Simulation summary

DFT (PBEsol) gives antifluorite Be2C (+1.6% biaxial strain in the (001) plane) an arithmetic mean of the Voigt and Reuss shear moduli of 221.1 GPa, a modulus of elasticity (Hill average) of 474.7 GPa, a strain energy of 5.356 meV/atom, an average in-plane stress (σxx + σyy)/2 (tensile > 0) of 9.030 GPa and a ν (Hill average) of 0.074. When unstrained Be2C (Fm-3m) is measured, the Poisson's ratio is 0.1 (ceramic, 298 K, hot pressed, 92% dense, 90-96% pure). When unstrained Be2C (antifluorite, Fm-3m) is measured, the Young's modulus is 314 GPa (273 K). r2SCAN meta-GGA predicts that tetragonal Ni2Si2Zr (space group #139) (remark: doubtful: it includes the strain energy of another functional's geometry) has a formation energy of -0.85 eV/atom. DFT (PBEsol) gives hexagonal B8HfTa3 (space group #191) a θD from elastic constants of 669.4 K. DFT (PBEsol) predicts that GaAlAs2 (space group P-4m2) (on the lattice of GaAlP2) has an arithmetic mean of the Voigt and Reuss shear moduli of 41.32 GPa, a modulus of elasticity (Hill average) of 110.8 GPa, a single-crystal elastic constant C11 of 181.3 GPa, a single-crystal elastic constant C12 of 67.75 GPa and a single-crystal elastic constant C13 of 97.67 GPa. DFT (PBEsol) gives TiSiC2 (space group P3m1) a bulk modulus B of 180 GPa. PBEsol on HSE06 bands+SOC gives trigonal AlIn2N3 (space group #164) (-1.2% uniaxial strain along [0001]) a 300 K electron mobility averaged over x, y and z of 1325 cm² V⁻¹ s⁻¹, a μe along the stress axis at 300 K of 1408 cm² V⁻¹ s⁻¹, an average electron mobility perpendicular to the stress at 300 K of 1283 cm² V⁻¹ s⁻¹, a μp at 300 K (isotropic average) of 76.92 cm² V⁻¹ s⁻¹, a μp (∥ stress, 300 K) of 116.0 cm² V⁻¹ s⁻¹ and an average μh normal to the stress axis at 300 K of 57.35 cm² V⁻¹ s⁻¹. DFT (PBEsol) predicts that rhombohedral Ca2ClP (space group #166) has an average volume per atom of 24.6 Å3/atom. DFT (PBEsol) gives BaTiF6 (space group R-3m) a single-crystal elastic constant C33 of 115.2 GPa, a single-crystal elastic constant C44 of 18.38 GPa, a ν (Hill average) of 0.308, a longitudinal wave velocity of the polycrystalline aggregate of 4.556 km s⁻¹, a polycrystalline shear wave velocity of 2.402 km s⁻¹ and a θD from elastic constants of 331.2 K. GW (G0W0 from PBE) predicts that zinc-blende CdS has a calculated energy gap of 2.14 eV. As measured, CdS (F-43m) has a band gap of 2.42 eV (sphalerite, 298 K). DFT (PBEsol) predicts that trigonal C2VW (space group #164) has a lowest zone-center optical phonon frequency (negative if imaginary) of 194.4 cm-1, a ρph(300 K) in the ab plane of 28.60 μΩ-cm, a c-axis resistivity due to electron-phonon scattering at 300 K of 28.20 μΩ-cm, an electron-phonon interaction constant lambda of 0.718 and a conduction-electron mean free path at 300 K of 3.085 nm. r2SCAN meta-GGA predicts that hexagonal CaCu5 (space group #191) (on the lattice of CaPd5) has an out-of-plane (c-axis) ρλ product of 7.247 10⁻¹⁶ Ω m². DFT (PBEsol) predicts that cubic GaLi2Rh (space group #216) has an average volume per atom of 12.9 Å3/atom. In the lab, it shows a volume of 13.72 Å³/atom (diffraction). PET-MAD-S 1.6 (machine-learned potential) predicts that MoTaC2 (space group R3m) has an arithmetic mean of the Voigt and Reuss shear moduli of 39.98 GPa, a modulus of elasticity (Hill average) of 113.2 GPa, a single-crystal elastic constant C11 of 295.4 GPa, a single-crystal elastic constant C12 of 237.6 GPa, a single-crystal elastic constant C13 of 183.3 GPa and a single-crystal elastic constant C33 of 257.6 GPa. DFT-LDA gives hexagonal AsRbSn (space group #186) a θD from elastic constants of 205.6 K. PET-OMat-S (machine-learned potential) gives EuGe2-type CaSi2 a formation energy of -0.36 eV/atom. When CaSi2 (R-3m) is measured, the formation enthalpy is -151.04 kJ/mol. PET-OMAD-S (machine-learned potential) predicts that face-centered cubic Ag has an arithmetic mean of the Voigt and Reuss shear moduli of 40.62 GPa, a modulus of elasticity (Hill average) of 108.8 GPa, a single-crystal elastic constant C11 of 148.2 GPa, a single-crystal elastic constant C12 of 94.59 GPa, a single-crystal elastic constant C44 of 53.70 GPa and a ν (Hill average) of 0.339. In the lab, it shows a shear modulus of 28 GPa (single crystal), a Young's modulus of 75.8 GPa (fcc), a C11 of 124 GPa (fcc, 298 K), a C12 of 94 GPa (single crystal, 300 K), a C44 of 46 GPa (single crystal, 300 K) and a Poisson's ratio of 0.37 (fcc).